Simulation summary

compound; symmetry; case; lab value; method; remark; result
GdFe₂Ge₂; No. 139; -; -; DFT (r2SCAN); -; "density 8.14 g/cc; energy above the lowest-energy combination of other phases -22 meV per atom; cohesive energy Ec 4.67 eV atom⁻¹; DOS(EF) 0.34 per eV per atom"
MgCd2Te3; Cc; gap: G0W0, wavelength: 248, thickness: 500; -; r2SCAN with independent particles and G0W0's gap; -; "spread of the absorption onset energy E_onset between polarisations 0.02 eV; α(248 nm) 56.82 per μm; photovoltaic efficiency limit for an absorber thickness of 500 nm 12.6 %; electronic contribution to the relative permittivity at the independent-particle level 5.98"
Ba3Ru2O7; I4/mmm; -; -; DFT (r2SCAN); -; "lowest principal plasma energy 0.18 eV; second-largest principal plasma energy ħω_p as a fraction of the largest 1; α_sol (flat surface) 67 %; visible light transmission (VLT) at 10 nm film thickness 86 %; plasmonic FOM (−Re ε/Im ε) at 633 nm 0.00; reflectivity at 633 nm 11 %"
Ba₂PdGa₇; No. 115; -; -; Meep, on r2SCAN; -; "extinction ratio of the wire grid at 193 nm 9.1 dB; transmission of the wire grid at 193 nm 26 %"
TlHClF; Ima2; -; -; optB86b-vdW; -; V/N 20.7 Å^3/atom
Ca₂Mg₂As₂O; No. 12; (111) surface; -; DFT (r2SCAN); -; ionization potential (IP) 4.04 eV
Y₃BiS₆; No. 11; -; -; DFT (r2SCAN); -; bulk modulus B0 71 GPa
CuSbSe; No. 31; -; -; the bands' velocities (r2SCAN, with PBEsol's spin-orbit correction); -; Drude plasma frequency from r2SCAN, SOC-corrected where applicable 3.85 eV
CaNiIn₄; No. 63; (010) surface, no spin; -; DFT-PBEsol; -; specific surface energy 0.87 J/m^2
Ti₃N₂; No. 167; -; -; DFT (r2SCAN); -; E_f -1.62 eV atom⁻¹
Ca₂Cu₂Ga; No. 71; -; -; DFT (r2SCAN); -; V/N 20.5 Å^3/atom
NbSn; P213; -; -; DFT (r2SCAN); -; magnetization M 0.00 μB/atom
Hf₂Pt₃Zn; No. 164; -; -; DFT (r2SCAN); -; "density 16.29 g/cc; energy above the lowest-energy combination of other phases 76 meV per atom; cohesive energy Ec 6.20 eV atom⁻¹; DOS(EF) 0.45 per eV per atom"
Zn₄TeSe₃; No. 31; -; -; r2SCAN+rVV10; -; "maximum acousto-optical figure of merit n⁶p²/(ρv³) for longitudinal sound waves 4.74 10⁻¹⁵ s³/kg; maximum Brillouin figure of merit n⁷p²/(ρv) 26.9 10⁻⁹ m² s/kg; pressure coefficient of the mean refractive index -2.10 10⁻³ per GPa; stress-optical constant C_max 18.3 per TPa"
Hg₃CdSe₄; No. 31; -; -; r2SCAN+rVV10; -; E_f -0.35 eV atom⁻¹
double perovskite Ba₂MnMoO₆; No. 225; -; -; r2SCAN+U; without scattering by spins; "κL along a at 300 K (BTE, r2SCAN+U) 3.65 W/m-K; lattice contribution to the thermal conductivity along b at 300 K (Peierls–Boltzmann equation, r2SCAN with a Hubbard U correction) 3.65 W/m-K; lattice thermal conductivity along the c axis at 300 K (BTE, r2SCAN+U) 3.65 W/m-K; maximum directional κL at 300 K from the r2SCAN+U phonon Boltzmann transport equation 3.65 W/m-K; average lattice thermal conductivity of the isotopically pure crystal at 300 K (BTE, r2SCAN+U) 3.67 W/m-K"
spinel zinc indate; -; -; -; r2SCAN0; -; static dielectric constant 9.7
BiSb₃Te₆; No. 6; temperature: 300, bands: hse06, doping: 19; -; Boltzmann transport with scattering in proportion to the density of states (r2SCAN's bands fitted to HSE06's, with spin-orbit coupling); -; "S (ne = 10¹⁹ cm⁻³, T = 300 K, τ⁻¹ ∝ DOS) -80 uV/K; S (p = 10¹⁹ cm⁻³, T = 300 K, 1/τ ∝ DOS) 149 uV/K"
Ca₂LaRuO₆; No. 7; temperature: 300; -; Boltzmann equation in PET-OMat, on a structure that the potential relaxed and DFT didn't; -; "MLIP-BTE average phonon linewidth normalized by frequency at 300 K 4.02 %; off-diagonal share of the lattice thermal conductivity at 300 K in an MLIP-based BTE calculation 27.96 %; fractional four-phonon scattering rate Γ4/Γ_tot of heat-carrying phonons at 300 K from the Boltzmann transport equation (BTE) using an ML interatomic potential 11.4 %; cutoff MFP giving half of the total lattice thermal conductivity at 300 K by the BTE with a machine-learned force field 14.7 nm"
Sc₂O₂S (scandium oxysulfide); No. 194; -; -; a model fitted to full electron-phonon transport (PBEsol, on bands fitted to HSE06's); -; optimal orientation-averaged n-type S²σ from a model fitted to full e-ph matrix elements 9.6 μW/(cm K²)
MgNi₂F₆; No. 162; -; -; r2SCAN+U; -; V/N 10.8 Å^3/atom
KSb2Se4; P-1; -; -; AMSET without the carriers' screening of phonons (r2SCAN's bands fitted to HSE06's, with spin-orbit coupling); -; "POP share of the total hole scattering rate at 600 K (pure crystal) 95 %; p-type power factor anisotropy at 600 K (AMSET, best-axis peak over worst-axis value at the same doping) 4.4; AMSET best-axis power factor S²σ at optimal hole doping at 600 K 8.5 μW/(cm K²); p-type conductivity at p = 10¹⁹ cm⁻³ and 600 K (AMSET) 9 S/cm; hole drift mobility μ computed using AMSET at a carrier density of 10¹⁹ cm⁻³ and 600 K 6 cm²/(V s)"
BaMnTeO₆; No. 149; -; -; hybrid DFT (HSE06); without scattering by spins; "lattice thermal conductivity along the a axis at 300 K from the Boltzmann transport equation with HSE06 10.09 W/m-K; κ_lat along the b axis at 300 K from the phonon Boltzmann equation in HSE06 10.09 W/m-K; c-axis κl at T = 300 K obtained by solving the BTE at the HSE06 level 4.42 W/m-K; average lattice thermal conductivity without isotope scattering at 300 K from the Boltzmann transport equation using HSE06 8.30 W/m-K; phonon thermal conductivity in the direction of highest conductivity at 300 K from HSE06 Boltzmann transport calculations 10.09 W/m-K"
Sc3IrC4; C2/m; -; -; DFT (r2SCAN); -; E_f -0.62 eV atom⁻¹
TlSbO₄; No. 14; -; -; DFT (r2SCAN); -; magnetization M 0.00 μB/atom
wurtzite-derived Mg₂SbN₃; No. 36; -; -; DFT (r2SCAN); -; "r2SCAN-BTE κl ∥ a at 300 K 38.24 W/m-K; lattice thermal conductivity along the b axis at 300 K (BTE, r2SCAN) 39.00 W/m-K; r2SCAN BTE lattice thermal conductivity along c at 300 K 47.84 W/m-K; r2SCAN BTE mean free path Λ50 at 50% thermal conductivity accumulation at 300 K 276.7 nm; isotopically pure average lattice thermal conductivity at 300 K (r2SCAN, BTE) 43.21 W/m-K; fractional four-phonon contribution to the inverse lifetime of heat-carrying phonons at 300 K from Boltzmann transport theory at the r2SCAN level 2.3 %"
ZrVO₄; No. 15; -; -; hybrid DFT (HSE06); -; calculated bandgap 2.45 eV
YMgIn; No. 189; -; -; r2SCAN, with independent particles; -; "extinction coefficient κ of the film at a wavelength of 193 nm 2.05; index of refraction of the film at 193 nm 0.80"
Rh (rhodium); No. 221; -; "Rh (Fm-3m): shear modulus = 153 GPa; Rh (fcc, Fm-3m): Young's modulus = 386.4 GPa"; DFT (r2SCAN); -; "shear modulus μ 50 GPa; modulus of elasticity in tension 139 GPa"
Sr₃ThSe₇; No. 44; -; -; hybrid DFT (HSE06); -; calculated smallest valence-to-conduction band separation at the same k-point 1.42 eV
SnAsN₃; No. 4; -; -; DFT (r2SCAN); -; "shear modulus μ 47 GPa; modulus of elasticity in tension 114 GPa"
GdGa; No. 63; -; ordered moment = 6.7 μB (for Gd, 3.6 K, neutron powder diffraction); DFT (r2SCAN); -; "site magnetic moment (max.) 7.25 μB; net magnetization 1.83 T; magnitude of the spin polarization at the Fermi level 16 %; energy by which FM order is favored over the best competing order 6 meV per magnetic atom"